{"formula": "Mg2STe", "sg": "P3m1", "case": "neutral S vacancy, 36-atom cell", "xc": "DFT (LDA)", "computed widest band gap in the vicinity of the Fermi level [eV]": 1.398, "computed energy gap between occupied and unoccupied states [eV]": 1.398}
{"formula": "Hf2N2S", "sg": "P-3m1", "case": "V substituting for Hf, 1 in 12", "xc": "DFT-PBEsol", "remark": "doubtful: the moment doesn't fit the electron count, so bands are partly filled on this k-mesh", "computed widest band gap in the vicinity of the Fermi level [eV]": 0.433, "computed energy gap between occupied and unoccupied states [eV]": 0.000}
{"formula": "zinc tin trioxide", "sg": "R32, rhombohedral", "xc": "WC", "computed widest band gap in the vicinity of the Fermi level [eV]": 1.124, "computed energy gap between occupied and unoccupied states [eV]": 1.124, "lab value": "ZnSnO3 (R-3): band gap = 3.7 eV (powder, optical absorption)"}
{"formula": "ordered Mg0.2Zn0.8O", "sg": "C2/m, monoclinic", "case": "Sn replacing Zn (site 1 of 2), 1 out of 12", "xc": "DFT-r2SCAN", "computed widest band gap in the vicinity of the Fermi level [eV]": 1.337, "computed energy gap between occupied and unoccupied states [eV]": 1.337, "lab value": "Mg0.2Zn0.8O (alloy, wurtzite, P63mc): optical gap = 3.75 eV (film, 300 K, nominal composition, Mg fraction 0.1725 by EDX, Tauc plot of absorption)"}
{"formula": "cobaltous carbonate", "sg": "R-3c, rhombohedral", "xc": "HSEsol", "remark": "not the ground state", "computed widest band gap in the vicinity of the Fermi level [eV]": 4.156, "computed energy gap between occupied and unoccupied states [eV]": 4.156, "largest atomic spin magnetic moment [μ_B]": 2.741}
{"formula": "ZnPS3", "sg": "C2/m, monoclinic", "case": "neutral S-on-P antisite defect, supercell of 30 atoms", "xc": "DFT-r2SCAN", "remark": "doubtful: the moment doesn't fit the electron count, so bands are partly filled on this k-mesh", "computed widest band gap in the vicinity of the Fermi level [eV]": 0.789, "computed energy gap between occupied and unoccupied states [eV]": 0.000, "lab value": "undoped ZnPS3 (C2/m): band gap = 3.4 eV"}
{"formula": "ordered Mg0.5Zn0.5O", "sg": "Cm, monoclinic", "case": "Cl replacing O (site 3 of 6), 1 out of 18", "xc": "PBEsol+D3(BJ)", "computed widest band gap in the vicinity of the Fermi level [eV]": 1.762, "computed energy gap between occupied and unoccupied states [eV]": 0.000, "lab value": "Mg0.5Zn0.5O (alloy): band gap = 4.5 eV (film, metastable solid solution)"}
{"formula": "corderoite (Hg3S2Cl2)", "case": "Se replacing Cl, 25% Se substitution", "xc": "DFT-PBE", "computed widest band gap in the vicinity of the Fermi level [eV]": 0.949, "computed energy gap between occupied and unoccupied states [eV]": 0.000, "lab value": "undoped Hg3S2Cl2 (I213): band gap = 2.56 eV (indirect)"}
{"formula": "CdCr2S4", "sg": "I41/amd", "case": "Al substituting for Cd, 1 in 4", "xc": "optB88-vdW", "remark": "doubtful: the moment doesn't fit the electron count, so bands are partly filled on this k-mesh", "computed widest band gap in the vicinity of the Fermi level [eV]": 0.277, "computed energy gap between occupied and unoccupied states [eV]": 0.000, "lab value": "undoped CdCr2S4 (spinel, Fd-3m): optical gap = 1.6 eV (298 K)"}
{"formula": "HfZrO4", "sg": "Pc", "xc": "DFT-HSE06", "computed widest band gap in the vicinity of the Fermi level [eV]": 5.600, "computed energy gap between occupied and unoccupied states [eV]": 5.600}
{"formula": "dicadmium stannate", "sg": "Pbam, orthorhombic", "xc": "HSE06@PBE", "computed widest band gap in the vicinity of the Fermi level [eV]": 1.973, "computed energy gap between occupied and unoccupied states [eV]": 1.973}
{"formula": "Hf2GeSiO8", "sg": "I-4, tetragonal", "case": "Zr replacing Hf (site 2 of 2), 1 out of 4", "xc": "HSE06@PBE", "computed widest band gap in the vicinity of the Fermi level [eV]": 6.187, "computed energy gap between occupied and unoccupied states [eV]": 6.187}
{"formula": "YScAl4N6", "sg": "Cm, monoclinic", "xc": "DFT (LDA)", "computed widest band gap in the vicinity of the Fermi level [eV]": 2.485, "computed energy gap between occupied and unoccupied states [eV]": 2.485}
{"formula": "magnesium monoxide", "case": "F replacing O, 1 out of 16", "xc": "HSEsol", "remark": "doubtful: the moment doesn't fit the electron count, so bands are partly filled on this k-mesh", "computed widest band gap in the vicinity of the Fermi level [eV]": 5.367, "computed energy gap between occupied and unoccupied states [eV]": 0.000, "total spin moment per cell [μ_B]": 0.750, "largest atomic spin magnetic moment [μ_B]": 0.017, "lab value": "undoped MgO (Fm-3m): band gap = 8.0 eV (probably optical gap)"}
{"formula": "aluminium trichloride", "case": "sheet", "xc": "HSE06+D3(BJ)", "computed widest band gap in the vicinity of the Fermi level [eV]": 7.004, "computed energy gap between occupied and unoccupied states [eV]": 7.004}
{"formula": "K2HCl", "sg": "R-3m, rhombohedral", "case": "neutral missing H atom, supercell of 28 atoms", "xc": "LAK", "computed widest band gap in the vicinity of the Fermi level [eV]": 2.546, "computed energy gap between occupied and unoccupied states [eV]": 0.981}
{"formula": "2H-stannic sulfide", "sg": "P-3m1, trigonal", "case": "Ga replacing Sn, +1.6% equibiaxial strain parallel to (0001), Ga doping level 11.1%", "xc": "PBE+D3", "computed widest band gap in the vicinity of the Fermi level [eV]": 0.799, "computed energy gap between occupied and unoccupied states [eV]": 0.000, "lab value": "undoped SnS2 (2H polytype, hexagonal layered, P-3m1): band gap = 2.25 eV (single crystal, 300 K, FTIR optical absorption)"}
{"formula": "YSc2Al2N5", "sg": "R3m, rhombohedral", "case": "Hf replacing Sc (site 2 of 2), 1 out of 8", "xc": "LAK", "computed widest band gap in the vicinity of the Fermi level [eV]": 0.621, "computed energy gap between occupied and unoccupied states [eV]": 0.000}
{"formula": "ordered Sn0.5Ge0.5O2", "sg": "P-421m, tetragonal", "xc": "LAK", "computed widest band gap in the vicinity of the Fermi level [eV]": 2.177, "computed energy gap between occupied and unoccupied states [eV]": 2.177}
{"formula": "ordered Ge0.5625Si0.4375", "sg": "Pm, monoclinic", "xc": "DFT-r2SCAN", "computed widest band gap in the vicinity of the Fermi level [eV]": 0.470, "computed energy gap between occupied and unoccupied states [eV]": 0.470}
{"formula": "chalcopyrite magnesium silicon nitride", "sg": "I-42d, tetragonal", "xc": "HSEsol", "computed widest band gap in the vicinity of the Fermi level [eV]": 4.661, "computed energy gap between occupied and unoccupied states [eV]": 4.661, "lab value": "MgSiN2 (Pna21): band gap = 5.6 eV (X-ray emission and absorption)"}
{"formula": "β-GaAlO3", "sg": "C2/m", "case": "Mg substituting for Ga, 25% Mg", "xc": "PW91", "computed widest band gap in the vicinity of the Fermi level [eV]": 3.097, "computed energy gap between occupied and unoccupied states [eV]": 0.000, "lab value": "GaAlO3 (alloy, R-3c): band gap = 6.45 eV (film, XPS energy-loss onset)"}
{"formula": "PbTiO3", "sg": "P4mm", "case": "neutral H interstitial, 30-atom cell", "xc": "DFT-r2SCAN", "computed widest band gap in the vicinity of the Fermi level [eV]": 2.179, "computed energy gap between occupied and unoccupied states [eV]": 0.000}
{"formula": "ordered Hf0.25Zr0.75O2", "sg": "P-42m, tetragonal", "case": "Nb replacing Zr (site 1 of 2), 1 out of 6", "xc": "AM05", "computed widest band gap in the vicinity of the Fermi level [eV]": 3.234, "computed energy gap between occupied and unoccupied states [eV]": 0.026}
{"formula": "ordered Mg0.5Zn0.5Se", "sg": "P63mc, hexagonal", "xc": "DFT-HSE06", "computed widest band gap in the vicinity of the Fermi level [eV]": 2.632, "computed energy gap between occupied and unoccupied states [eV]": 2.632}
{"formula": "MgZnSnGeO6", "sg": "R3, rhombohedral", "xc": "r²SCAN+rVV10", "computed widest band gap in the vicinity of the Fermi level [eV]": 3.140, "computed energy gap between occupied and unoccupied states [eV]": 3.140}
{"formula": "GeC7", "sg": "P-43m", "case": "neutral H interstitial, 64-atom cell", "xc": "HSE06@PBE", "remark": "doubtful", "computed widest band gap in the vicinity of the Fermi level [eV]": 1.636}
{"formula": "InAlO3", "sg": "C2/m, monoclinic", "case": "neutral Al-on-In antisite defect, supercell of 30 atoms", "xc": "PBE+D3", "computed widest band gap in the vicinity of the Fermi level [eV]": 2.412, "computed energy gap between occupied and unoccupied states [eV]": 2.412}
{"formula": "alpha-calcium difluoride", "case": "Si replacing Ca, 1 out of 8", "xc": "HSE06@PBE", "computed widest band gap in the vicinity of the Fermi level [eV]": 5.882, "computed energy gap between occupied and unoccupied states [eV]": 5.882, "lab value": "undoped CaF2 (Fm-3m): band gap = 12.1 eV (bulk)"}
{"formula": "Hf3Se5S", "case": "As replacing S in a sheet, 1 out of 4", "xc": "DFT (LDA)", "computed widest band gap in the vicinity of the Fermi level [eV]": 0.498, "computed energy gap between occupied and unoccupied states [eV]": 0.000}
{"formula": "ordered Ga0.5Al1.5O3", "sg": "R3, rhombohedral", "case": "neutral missing Al atom (site 3 of 3), supercell of 40 atoms", "xc": "DFT-HSE06", "computed widest band gap in the vicinity of the Fermi level [eV]": 5.362, "computed energy gap between occupied and unoccupied states [eV]": 0.331, "total spin moment per cell [μ_B]": 3, "largest atomic spin magnetic moment [μ_B]": 0.534, "lab value": "Ga0.5Al1.5O3 (alloy, R-3c): band gap = 7.88 eV (film, XPS energy-loss onset)"}
{"formula": "2H-tungsten(IV) selenide", "xc": "rVV10", "computed widest band gap in the vicinity of the Fermi level [eV]": 0.810, "computed energy gap between occupied and unoccupied states [eV]": 0.810, "lab value": "band gap = 1.2 eV (2H, bulk, indirect)"}